Calculated properties

optB88-vdW gives KCu4AsS4 (space group P2_1) a lattice parameter a of 6.530 Å, a unit cell dimension b of 6.434 Å, a unit-cell parameter c of 9.618 Å and a β angle of 102.48 °.
BLYP gives o-silicon phosphide (remark: it relaxed far from the starting structure) a lattice parameter a of 3.597 Å, a unit cell dimension b of 21.015 Å and a unit-cell parameter c of 22.933 Å. Experimentally, SiP (Cmc21) has a = 3.526, b = 20.563, c = 13.666 Å (single crystal, 293 K, single-crystal X-ray diffraction, on the paper's own axes).
r²SCAN gives Magnéli phase W10O29 a lattice parameter a of 12.075 Å, a unit cell dimension b of 3.776 Å, a unit-cell parameter c of 23.702 Å and a β angle of 94.38 °. Experiment gives it a = 12.08, b = 3.782, c = 23.62 Å (polycrystal, powder X-ray diffraction, on the paper's own axes).
HSE06 predicts that Ba3Tb2P4S16 (space group Pbcn) has a lattice parameter a of 19.347 Å, a unit cell dimension b of 10.396 Å and a unit-cell parameter c of 12.753 Å. When it is measured, a = 19.113, b = 10.261, c = 12.616 Å (293 K, diffraction, on the paper's own axes).
r²SCAN predicts that BeAl2O4 (space group Pnma) has a lattice parameter a of 9.409 Å, a unit cell dimension b of 5.477 Å and a unit-cell parameter c of 4.425 Å. As measured, BeAl2O4 (Pnma) has a = 9.415, b = 5.481, c = 4.428 Å (diffraction, on the paper's own axes).
BEEF-vdW predicts that skutterudite iridium triarsenide has a lattice parameter a of 8.628 Å. As measured, it has a = 8.467 Å (skutterudite, 298 K).
GGA-PBE predicts that Pb2VO2(SeO3)2Cl (space group P21) has a lattice parameter a of 8.604 Å, a unit cell dimension b of 5.372 Å, a unit-cell parameter c of 11.009 Å and a β angle of 112.46 °. Experiment gives it a = 8.333, b = 5.317, c = 10.71 Å (single crystal, 293 K, single-crystal X-ray diffraction, on the paper's own axes).
r²SCAN predicts that CuAu-type NbIr has a lattice parameter a of 2.861 Å and a unit-cell parameter c of 3.869 Å. In the lab, NbIr (P4/mmm) shows a = 2.848, c = 3.863 Å (diffraction).
optB86b-vdW gives Nd10OSe14 (space group I4_1/acd) a lattice parameter a of 15.638 Å and a unit-cell parameter c of 20.668 Å. In the lab, it shows a = 15.598, c = 20.629 Å (293 K, diffraction).
RPBE gives molybdenum sesquisulfide (Mo2S3) (space group P2_1/m) a lattice parameter a of 6.245 Å, a unit cell dimension b of 3.225 Å, a unit-cell parameter c of 8.777 Å and a β angle of 103.19 °.
RPBE predicts that zircon-type LuVO4 (space group I41/amd) has a lattice parameter a of 7.170 Å and a unit-cell parameter c of 6.310 Å. Measurements on it find a = 7.026, c = 6.231 Å (zircon).
rVV10 predicts that Nd4InSbS9 (space group P4_32_12) has a lattice parameter a of 10.242 Å and a unit-cell parameter c of 28.272 Å. As measured, Nd4InSbS9 (P43212) has a = 10.072, c = 27.829 Å (293 K, diffraction).
r²SCAN+rVV10 gives phenakite (beryllium silicate) a lattice parameter a of 12.444 Å and a unit-cell parameter c of 8.229 Å. In the lab, it shows a = 12.472, c = 8.253 Å.
LAK gives Ti3GeC2 (space group P63/mmc) a lattice parameter a of 3.110 Å and a unit-cell parameter c of 17.933 Å. In experiments on it, a = 3.07, c = 17.76 Å.
r²SCANh gives rubidium-intercalated graphite (RbC8) a lattice parameter a of 4.947 Å, a unit cell dimension b of 8.569 Å and a unit-cell parameter c of 22.379 Å. In the lab, it shows a = 4.94, c = 22.73 Å (KC8 type, on the paper's own axes).
BLYP predicts that terbium phosphate (TbPO4) (space group I4_1/amd) has a lattice parameter a of 7.057 Å and a unit-cell parameter c of 6.141 Å. As measured, it has a = 6.931, c = 6.061 Å (diffraction).